Simulation summary

| formula | space group | system | functional | result | lab value |
|---|---|---|---|---|---|
| LaAgCu | - | (110) slab, around 8 Å in thickness, indices relative to the ordered structure's axes | r2SCAN | density of states within about 0.2 eV of the Fermi level 0.709 states/eV per atom | - |
| YInAl$_2$N$_4$ | I-4 | neutral vacancy on the Y sublattice, 40-atom simulation cell | PBEsol | net spin moment of the cell 3 μB; largest spin moment on one atom 0.453 μB | - |
| Cs$_2$AgCl | Cmcm | (001) slab, 4.9 Å thick film | HISS | electron affinity 1.7 eV | - |
| Ga$_2$O$_3$ | P6$_3$/mmc | neutral vacancy on the O sublattice (4-fold site), O-rich limit, 40-atom supercell | SevenNet-l3i5 (machine-learned potential) | defect formation energy 4.2 eV | - |
| AuAg2Sn | P4/mmm | neutral Ag vacancy, 32-atom cell, from the pure elements | PET-MAD-S 1.6 (machine-learned potential) | defect formation energy 0.2 eV | - |
| Ti$_2$Pd$_3$Ag | P4mm | Cd substitutional on Ag, 1 out of 4 | MACE-MPA-0 (machine-learned potential) | substitution energy -0.1 eV | - |
| La$_3$Co$_2$Sn$_7$ | P2/m | neutral O at an interstitial site, 24-atom simulation cell | LDA | density of states within about 0.4 eV of the Fermi level 0.591 states/eV per atom | - |
| Rb$_2$H$_2$Te | C2/c | - | HSE06 | lattice constant a 10.63 Å; lattice constant b 6.026 Å; lattice constant c 10.51 Å; density 3.170 g/cm³; mean distance to the nearest neighbour 2.435 Å; β of the conventional cell 110.7 ° | - |
| Au$_2$AgIn$_2$ | Pmmn | neutral In self-interstitial, 30-atom simulation cell | HISS | density of states within about 0.4 eV of the Fermi level 0.272 states/eV per atom | - |
| La2NiGaO6 | C2/m | neutral O vacancy (site 1 of 2), 40-atom cell | HISS | calculated widest gap near the Fermi level 1.243 eV; calculated gap between filled and empty levels 0.083 eV; largest spin moment on one atom 1.470 μB | - |
| GaS | R-3m | - | HSE06+D3(BJ) | calculated widest gap near the Fermi level 2.246 eV; calculated gap between filled and empty levels 2.246 eV | GaS (3-layer polytype, R-3m): band gap = 2.55 eV (film, room-temperature photoluminescence) |
| CaAg$_2$S$_2$ | P-3m1 | (11-20) slab, 10.3 Å thick film | TM | ionization energy 4.8 eV | - |